Calculated properties

Compound & Symmetry & Case & experiment & Theory & Remark & Volume [Å³/atom] \\
\hline
tetragonal Li2TlPO4 & I-42m & - & - & LDA+SOC & - & 11.8 \\
trigonal AlSiCN & P3m1 & at 2 GPa & - & r²SCAN & - & 10.3 \\
orthorhombic Ta2NbRuN4 & Pmm2 & - & - & GGA-PBEsol & - & 10.5 \\
Li3Lu3ZnAg2 & P-6 & - & - & r²SCAN & - & 20.6 \\
monoclinic SiC & C2/m & -2.4% uniaxial strain along [100] & unstrained SiC (R3m): volume 10.35 Å³/atom (diffraction) & OFR2 & - & 10.7 \\
Tl3PO4 & P63 & - & - & MACE-MPA-0 (machine-learned potential) & - & 22.4 \\
SnGeSi6 & P-42m & +2.4% biaxial strain in the (001) plane & - & r²SCAN & - & 22.7 \\
tetragonal Ag2ZnGeTe4 & I-4 & - & - & PET-OMat-S (machine-learned potential) & - & 31.5 \\
MgAg2SnTe4 & P-42m & - & - & r²SCAN & - & 33.6 \\
rhombohedral Ta3WO6 & R3 & - & - & HSE12 & - & 11.1 \\
Lu2ZrN3 & P-3m1 & - & - & HSE & - & 12.8 \\
tetragonal Cs2Sr2PBi & P4mm & +3% biaxial strain in the (100) plane & - & SevenNet-l3i5 (machine-learned potential) & - & 48.0 \\
NbTi3C2N2 & I4/mmm & - & - & PET-OMAD-S (machine-learned potential) & - & 9.9 \\
tetragonal Ta3V2 & I4/mmm & - & - & HSEsol & - & 15.8 \\
tetragonal Ga4BAs5 & I-4m2 & +2% uniaxial strain along [100] & - & GFN1-xTB (tight binding) & - & 21.8 \\
tetragonal RbCuO & I4/mmm & - & volume 22.04 Å³/atom (diffraction) & GGA-PBEsol & - & 21.3 \\
monoclinic In2AlGaP2Sb2 & Pm & - & - & PET-OMat-S (machine-learned potential) & - & 28.0 \\
monoclinic SnCl2 & C2/m & -1.2% biaxial strain in the (100) plane & unstrained SnCl2 (Pnma): volume 26.49 Å³/atom (diffraction) & rVV10 & - & 27.6 \\
tetragonal BaGa4Zn3 & P4/mmm & - & - & SG4 & - & 19.7 \\
half-Heusler ScPdBi & - & - & - & MS-B86bl & - & 22.7 \\
hexagonal SiSn & P63mc & - & - & HSE & - & 27.1 \\
rhombohedral SiBr3 & R-3 & at 2 GPa & SiBr3 (C2/m) at ambient pressure: volume 33.76 Å³/atom (173 K, diffraction) & rVV10 & - & 29.0 \\
monoclinic NO2 & P21/c & - & volume 13.54 Å³/atom (228 K, diffraction) & PBEsol+D3 & - & 12.0 \\
tungstenite (WS2) & P63/mmc & - & volume 17.68 Å³/atom (diffraction) & GFN1-xTB (tight binding) & doubtful: it relaxed to a cell whose proportions differ from the given one's by over 8% & 17.1 \\